## CdGeI4 (Pm, monoclinic), atomically thin sheet, thickness of 3 layers
vdW-DF-C09 results
calculated band gap Eg: 1.86 eV

## GaAl5Sb6 (P3m1, trigonal)
DFT-LDA results
a-axis lattice constant: 4.328 angstrom
unit-cell edge length c: 21.17 angstrom

## stannic sulfide (001) surface (Fd-3m, cubic), film thickness 5.2 Å
DFT (PBEsol) results
mean nearest-neighbor separation: 2.472 angstrom
separation of the film's two opposite outermost atomic planes: 2.935 angstrom
min. internuclear distance: 2.456 angstrom

## Zr3CN (R3c, rhombohedral), substitutional O impurity at the N site, on 1 of 6 sublattice sites
MACE-MPA-0 (machine-learned potential) results
ΔE_sub: -1.65 eV

## Mg2Cd2Se3Te (Pmm2, orthorhombic), neutral interstitial O, relative to the pure elements, supercell of 32 atoms
r2SCAN meta-GGA results
formation energy E_f: -1.20 eV

## tetragonal Heusler FeRh2Sb (100) surface, film thickness 6.1 Å
DFT (PBE) results
WF: 4.48 eV

## PtNiGeSi (Pmn21)
DFT (PBE) results
N(E) within ~0.4 eV of EF: 0.292 states/eV per atom

## Ge2SiC (R3m), Mn substituting for Si, 1 in 7
DFT-LDA results
N(E) within ~0.4 eV of EF: 0.179 states/eV per atom
spin polarization P close to the Fermi level: -32.44 %
net spin magnetic moment per cell: 2.953 Bohr magnetons

## Ba2CuO3 (001) surface (Immm, orthorhombic), film thickness 19.4 Å
r2SCAN meta-GGA results
remark: doubtful: it includes the strain energy of another functional's geometry
surface energy σ: 0.45 J m⁻²

## SiGe (Pm, monoclinic), neutral Si-on-Ge antisite defect (site 1 of 4), 32-atom supercell, Ge-rich conditions
DFT (PBE) results
formation energy E_f: -0.06 eV

## CeHfN2 (110) surface (P4/mmm, tetragonal), film thickness 9.5 Å
DFT (PBEsol) results
N(E) within ~0.2 eV of EF: 0.870 states/eV per atom

## NaSbTe2 (11-20) surface (P3m1, trigonal), film thickness 13.0 Å
DFT (PBEsol) results
remark: doubtful: the cells may differ in a second way, such as a distortion that only some of them made, so their differences needn't come from the stated change
calculated band gap Eg: 0.73 eV
lab value: bulk NaSbTe2 (alloy, Fm-3m): band gap = 0.47 eV